DFT results

compound & space group & system & method & result & measured \\
\hline
intermetallic HfPt2Ga & P6_3/mmc & -0.75% biaxial strain in the (11-20) plane & r²SCAN & lowest optical phonon at the zone centre (negative if imaginary) 61.49 cm⁻¹ & - \\
vanadium niobium tungsten carbide (VNbWC3) & I4mm & +1.5% uniaxial strain along [100], other dimensions held & r²SCAN & lowest optical phonon at the zone centre (negative if imaginary) 129.9 cm⁻¹ & - \\
AsNi5Te2 & I4/mmm & - & r2SCAN+rVV10 & lowest optical phonon at the zone centre (negative if imaginary) 76.42 cm⁻¹ & - \\
BaGa2O4 & I41/a & - & r2SCAN+D3(BJ)-ATM & lowest optical phonon at the zone centre (negative if imaginary) -66.75 cm⁻¹; mean electronic relative permittivity 4.056; long-wavelength refractive index (mean over directions) 2.014; birefringence (extraordinary less ordinary index) 0.090 & - \\
strontium magnesium tin nitride (SrMg3SnN4) & Cm & +0.75% biaxial strain in the (001) plane & SevenNet-0 (machine-learned potential) & lowest optical phonon at the zone centre (negative if imaginary) 60.40 cm⁻¹ & - \\
niobium copper carbide (Nb2CuC) & R-3m & - & PBEsol & lowest optical phonon at the zone centre (negative if imaginary) 108.5 cm⁻¹ & - \\
NS2O & P-1 & - & PET-OMAD-S+D3(BJ) (machine-learned potential) & lowest optical phonon at the zone centre (negative if imaginary) 41.04 cm⁻¹ & - \\
GeIn2MgN4 & I-42m & -0.5% biaxial strain in the (100) plane & HSE06 & lowest optical phonon at the zone centre (negative if imaginary) 146.3 cm⁻¹ & - \\
intermetallic RbLi2Bi & R-3m & - & PBEsol & lowest optical phonon at the zone centre (negative if imaginary) 40.14 cm⁻¹ & - \\
zirconium titanium silver nitride (ZrTi2AgN) & P4/mmm & +2% uniaxial strain along [110], other dimensions held & PBEsol & lowest optical phonon at the zone centre (negative if imaginary) 115.5 cm⁻¹ & - \\
intermetallic NiAuSn2 & P-3m1 & - & LDA & lowest optical phonon at the zone centre (negative if imaginary) 92.88 cm⁻¹ & - \\
Cu3Te2 & R32 & - & PBEsol & lowest optical phonon at the zone centre (negative if imaginary) 58.32 cm⁻¹ & - \\
YGaO2Te & P4mm & - & SevenNet-0 (machine-learned potential) & lowest optical phonon at the zone centre (negative if imaginary) 68.60 cm⁻¹ & - \\
Al4N3P & Cm & - & LDA & lowest optical phonon at the zone centre (negative if imaginary) 142.8 cm⁻¹ & - \\
SSnTe & P6_3mc & +2% uniaxial strain along [1-100] & r2SCAN+D3(BJ) & lowest optical phonon at the zone centre (negative if imaginary) 24.38 cm⁻¹ & - \\
GeHfSe4 & I4_1/a & +2.4% uniaxial strain along [100] & r²SCAN & lowest optical phonon at the zone centre (negative if imaginary) 53.73 cm⁻¹ & - \\
In2CoNiSb2 & R3m & +1% biaxial strain in the (10-10) plane, other dimensions held & r²SCAN & lowest optical phonon at the zone centre (negative if imaginary) 74.77 cm⁻¹ & - \\
intermetallic CaLaZn4 & Imm2 & - & PBEsol & lowest optical phonon at the zone centre (negative if imaginary) 72.64 cm⁻¹ & - \\
intermetallic BaSrMg & F-43m & - & HISS & lowest optical phonon at the zone centre (negative if imaginary) 82.64 cm⁻¹ & - \\
strontium bismuth oxide (SrBi2O4) & C2/m & -2% uniaxial strain along [001] & rVV10 & lowest optical phonon at the zone centre (negative if imaginary) 38.01 cm⁻¹ & - \\
intermetallic MoPd4 & I4/m & - & PBEsol & lowest optical phonon at the zone centre (negative if imaginary) 150.6 cm⁻¹ & - \\
zirconium selenide (ZrSe2) & P6_3mc & - & rVV10 & lowest optical phonon at the zone centre (negative if imaginary) 18.91 cm⁻¹ & - \\
intermetallic V3Ru & Immm & - & r²SCAN & lowest optical phonon at the zone centre (negative if imaginary) 195.1 cm⁻¹ & - \\
L12 Au3Cu & - & -4.5% uniaxial strain along [111], other dimensions held & EAM (force field) & lowest optical phonon at the zone centre (negative if imaginary) 90.71 cm⁻¹ & - \\
potassium zinc selenide (K2ZnSe2) & Ibam & - & PBEsol & lowest optical phonon at the zone centre (negative if imaginary) 63.27 cm⁻¹ & - \\
Al2As3In2P & P3m1 & -1.2% biaxial strain in the (10-10) plane & PET-MAD-S 1.6 (machine-learned potential) & lowest optical phonon at the zone centre (negative if imaginary) 41.82 cm⁻¹ & - \\
intermetallic Ir2CuAl4 & R-3m & +1.5% shear strain between [1-100] and [11-20] & r²SCAN & lowest optical phonon at the zone centre (negative if imaginary) 72.70 cm⁻¹ & - \\
titanium molybdenum antimonide (Ti2MoSb) & P4/mmm & - & LDA & lowest optical phonon at the zone centre (negative if imaginary) 135.1 cm⁻¹ & - \\
Ga4AlAs5 & I-4 & - & r²SCAN & lowest optical phonon at the zone centre (negative if imaginary) 95.09 cm⁻¹; mean lattice thermal conductivity at 300 K 32.79 W/(m K); lattice thermal conductivity across the c axis at 300 K 32.62 W/(m K); lattice thermal conductivity along the c axis at 300 K 33.13 W/(m K); mean lattice thermal conductivity at 300 K with a single isotope of each element 33.28 W/(m K) & - \\
CuAl & P6/mmm & - & HSE06 & lowest optical phonon at the zone centre (negative if imaginary) 64.87 cm⁻¹ & - \\
rhombohedral Se & R-3 & - & LDA & lowest optical phonon at the zone centre (negative if imaginary) 98.09 cm⁻¹ & - \\
Ge3N4 & P31c & -2.4% uniaxial strain along [11-20] & r²SCAN & lowest optical phonon at the zone centre (negative if imaginary) 116.8 cm⁻¹; mean electronic relative permittivity 4.760; long-wavelength refractive index (mean over directions) 2.182 & unstrained Ge3N4 (Fd-3m): refractive index 2.4 (Brillouin scattering combined with laser ultrasonics) \\